Calculated properties

compound & symmetry & case & functional & remark & computed band gap [eV] & experimental value \\
\hline
C$_3$H$_{12}$InN & #160 & - & SCAN+rVV10 & doubtful: it relaxed to a cell whose proportions differ from the given one's by over 8% & 5.25 & - \\
Pt$_3$S$_3$TeSe$_2$ & #8 & -1.6% (001) biaxial strain & HSEsol & - & 0.00 & - \\
Al$_3$B$_4$N$_6$As & #160 & - & HSE06 & - & 0.00 & - \\
BaNiO2 & Cmcm & - & AK13 & - & 0.87 & - \\
GaNiPdHf & #216 & constrained to the TiPdNiGa lattice & WC & - & 0.00 & - \\
RbKInSb & P-6m2 & - & revTPSS & - & 0.00 & - \\
AuMo$_3$ & #223 & - & HSE06 & - & 0.00 & - \\
Co$_5$RuMoW & #5 & -2.4% strain along [010], no Poisson relaxation & HSE06 & - & 0.00 & - \\
C$_8$O$_4$Se$_2$ & #58 & - & HSE06+D3 & doubtful: it relaxed to a cell whose proportions differ from the given one's by over 8% & 2.22 & - \\
CN6O & Pnma & at 1 GPa & r2SCANh & - & 4.58 & - \\
PtTaS$_2$Se$_2$ & #10 & pressure: 2 GPa & HSE06+D3(BJ) & - & 0.00 & - \\
AuCu$_3$S$_2$ & #155 & +3% axial strain in the [0001] direction & HSE06 & - & 1.79 & - \\
CsCl-type RuTa & - & pressure: 3 GPa & PBEsol & - & 0.00 & - \\
Sr$_4$Ba$_2$N$_3$H$_3$ & #12 & +1.5% (010) biaxial strain & HSE03 & - & 2.41 & - \\
Sn4TeS7 & P3m1 & +1.5% biaxial strain in the (0001) plane & HISS & - & 1.77 & - \\
Y4P3Bi & Pm-3m & - & Hartree-Fock & - & 4.67 & - \\
Si$_3$Nb$_4$N$_7$ & #166 & pressure: 6 GPa & PBEsol & - & 0.00 & - \\
Mg$_3$S$_2$Te & #164 & -3% strain along [11$\bar{2}$0], no Poisson relaxation & HSE06 & - & 0.55 & - \\
monoclinic C12H8AgN5O3 & No. 5 & pressurized to 4 GPa & HSE06+D3(BJ) & - & 2.96 & - \\
Pt$_5$S$_8$Se$_2$ & #164 & pressure: 0.5 GPa & HSE06+D3 & - & 0.94 & - \\
CuTlSeS & P-4 & - & HSE06 & - & 0.00 & - \\
Ti2MoGe6 & C222 & -1% biaxial strain in the (001) plane & PBEsol & - & 0.00 & - \\
chalcopyrite copper gallium ditelluride & - & +1% strain along [110], no Poisson relaxation & GW (G0W0 from PBE) & - & 0.90 & unstrained CuGaTe2 (I-42d): band gap 1.24 eV (at about 300 K) \\
Ge2S3H2 & R-3 & at 4.5 GPa & r2SCAN+D3(BJ) & - & 2.20 & - \\